First-principles data

According to PBEsol, the Nb-Co-Ga compound NbCoGa$_2$ (space group P4/mmm) (-3% uniaxial strain along [100], other dimensions held) has a wavenumber of the lowest-lying optical phonon at the Brillouin zone centre (negative if imaginary) of 129.6 1/cm. At the r2SCAN+D4 level, ordered InTe$_{0.5}$S$_{0.5}$ (space group Pmn2$_1$) (+2% uniaxial strain along [001], other dimensions held) shows a theoretical E$_g$^dir of 1.605 eV. At the PET-OMAD-S (machine-learned potential) level, ScY$_2$AlN$_4$ (scandium yttrium aluminum nitride) (space group P2/m) shows an incompressibility of 179 GPa. According to r2SCAN, Ca$_2$Mg$_4$SSe$_5$ (space group P-1) has an enthalpy of formation of -1.7 eV atom⁻¹. According to r2SCAN, Cs4BaSr3As2Sb2 (space group Fmm2) has a mass density of 3.974 g/cm³, an average nearest-neighbor distance ⟨d$_{NN}$⟩ of 3.386 angstrom, an a-axis length of 11.30 angstrom, a b lattice parameter of 11.37 angstrom, a cell length c of 17.24 angstrom and an average nearest-neighbor distance around Sr (CN = 4) of 3.253 angstrom. According to HISS, SrAg$_2$GaSi (strontium silver gallium silicide) (space group I4mm) has an atomic volume of 21 Å³/atom. At the PBEsol level, In$_4$AsBi$_3$ (space group R3m) shows an enthalpy of formation of 0.0 eV atom⁻¹. According to SevenNet-0+D3(BJ) (machine-learned potential), In$_3$Ga$_3$SSe$_5$ (space group Cm) (+1.5% biaxial strain in the (001) plane) (remark: without LO-TO splitting) has an ω$_{max}$(Γ) of 284 1/cm. At the evGW0@r2SCAN level, AgAlSe$_2$ (silver aluminum selenide) (space group R-3m) shows a theoretical E$_g$^dir of 2.655 eV. Experimentally, AgAlSe2 (I-42d) has a band gap of 2.55 eV. According to r2SCAN, Mg$_2$Sc$_3$AlO$_8$ (magnesium scandium aluminum oxide) (space group R-3m) has a wavenumber of the lowest-lying optical phonon at the Brillouin zone centre (negative if imaginary) of 138.6 1/cm, an orientationally averaged electronic relative permittivity ε$_r$,∞ of 3.549, a static refractive index n(0) averaged over directions of 1.884 and a Δn (n$_e$ − n$_o$) of -0.054. At the PBEsol level, Li5Ag (space group P-62m) shows an atomic volume of 17 Å³/atom. At the LDA level, CrCuTe$_4$ (chromium copper telluride) (space group P2/m) (on the lattice of CrAuTe4) shows a magnetization M of 0.5 μB per atom. At the PBEsol level, the Ta-Ag-Al compound TaAgAl (space group I4mm) (on the lattice of TaPtAl) shows a DOS near E$_F$ (about ±0.2 eV) of 0.453 states/eV per atom, an average v$_F$ of 4.447 10⁵ m/s, a directionally averaged bare plasma frequency of 4.206 eV, a Drude ħω_p (ab-plane component) of 4.723 eV, a c-axis unscreened plasma energy of 2.908 eV and a direction-averaged resistivity scaling figure of merit (ρ$_{0λ}$) of 13.96 10⁻¹⁶ Ω m². According to HSE06, ordered Mg$_{0.75}$Cd$_{0.25}$O (space group Pmmm) has a theoretical energy gap of 3.5 eV. According to PBEsol, ordered Ge$_{0.5}$Si$_{2.5}$C (space group P3m1) has an a-axis length of 3.373 angstrom, a cell length c of 11.96 angstrom, a mass density of 3.339 g/cm³ and an average nearest-neighbor distance ⟨d$_{NN}$⟩ of 2.051 angstrom. According to LDA, Sr$_2$CuO$_2$I (space group R-3m) has an incompressibility of 57 GPa.